[GGA-PBEsol] GaAlN2 (P3m1, no. 156), point defect Zn_Al, 11.1% Zn substitution (remark: doubtful: the moment doesn't fit the electron count, so bands are partly filled on this k-mesh): computed widest band gap in the vicinity of the Fermi level = 2.632 eV, computed E_gap (HOMO-LUMO) = 0.000 eV
[r²SCAN] TaWN2 (P-6m2, no. 187), point defect C_N, 1 of 18 replaced: substitutional energy = -0.13 eV
[LDA] GaTe (R3m, no. 160), two-dimensional (2D) nanosheet, 4-layer stack (remark: doubtful: it includes the strain energy of another functional's geometry): cleavage energy E_cl = 0.19 J/m2
[MACE-MPA-0+D3(BJ) (machine-learned potential)] ZrAsBr (P3m1, no. 156), two-dimensional (2D) nanosheet, 2-layer stack: cleavage energy E_cl = 0.56 J/m2
[GGA-PBEsol] GeSi9C4 (Cm), neutral Si vacancy (site 5 of 9), 42-atom cell, from the pure elements: formation energy E_f = 1.32 eV
[vdW-DF-cx] hexagonal TaSi2, (0001) slab, 6.6 Å thick layer: E_vac − E_F = 4.34 eV [observed: TaSi2 (P6222): work function = 4.71 eV (298 K)]
[optB88-vdW] WMoN2 (Imm2, no. 44), (100) slab, 7.2 Å thick layer (remark: doubtful: it includes the strain energy of another functional's geometry): surface energy = 2.25 J/m2
[GGA-PBE] spinel CdAl2O4, point defect Vac_Cd^×, vs. pure elements, 28 atoms/cell: formation energy E_f = 4.81 eV
[GGA-PBEsol] Mg3FeF8 (Cmmm), neutral F vacancy (site 1 of 3), 24-atom cell: M_tot per cell = 7 μ_B, maximum spin magnetic moment on a single atom = 3.600 μ_B
[WC] B1 PbTe, (110) slab, 9.3 Å thick layer: E_vac − E_VBM = 4.84 eV [observed: PbTe (Fm-3m): ionisation energy = 4.9 eV (photoemission threshold)]
[GGA-PBE] SiGe7 (Cm), neutral Ge-on-Si antisite, 32-atom cell, Si-rich: formation energy E_f = -0.10 eV
[CHGNet 0.3.0 (machine-learned potential)] Mo4GaS8 (F-43m): atomic volume = 18.2 Å³ per atom [observed: volume = 17.77 Å³/atom (diffraction)]
[r²SCAN] SnSi5 (P3m1), Ga substituting for Si (site 2 of 5), 5% Ga: a = 3.966 Å, c-axis length = 9.860 Å, average distance from the impurity site to the 4 nearest atoms = 2.416 Å, ΔV_atom/V_atom = 0.274 %
[r2SCAN+D3(BJ)] CdSnTe3 (R3m, no. 160), point defect Sb_Sn, 25% Sb substitution: average DOS within approximately ±0.4 eV of the Fermi level = 0.511 states/eV per atom
[MACE-MPA-0+D3(BJ) (machine-learned potential)] 2H-WSSe (P63mc), Br substituting for Se, 1 in 8: substitutional energy = 0.55 eV
[r2SCAN+D3(BJ)] Ca2CuO3 (Immm, no. 71), (001) slab, 18.1 Å thick layer: E_vac − E_F = 2.66 eV